Task: estimate the r2SCAN meta-GGA result for SrSi6N8 (Imm2) (ε_[001] = -3%, uniaxial).
Answer: energy relative to the unstrained cell 12.36 meV/atom and uniaxial stress, positive in tension -10.87 GPa

Q: What does SevenNet-0 (machine-learned potential) give for Cd2HgS3 (I-4m2) (remark: without LO-TO splitting)?
A: The highest zone-center phonon is 267 cm⁻¹.

Task: estimate the DFT (PBE) result for delta-WN.
Answer: volume 10.4 Å³ per atom
As measured, it has a volume of 10.23 Å³/atom (diffraction).

Task: estimate the PBE+D3(BJ) result for cinnabar-type HgSe (P3221) (cell parameters taken from HgS).
Answer: elastic constant C33 76.59 GPa, elastic constant C44 28.27 GPa and Poisson's ratio (Hill average) 0.324
In the lab, unstrained HgSe (F-43m) shows a Poisson's ratio of 0.361 (isotropic average of measured elastic constants).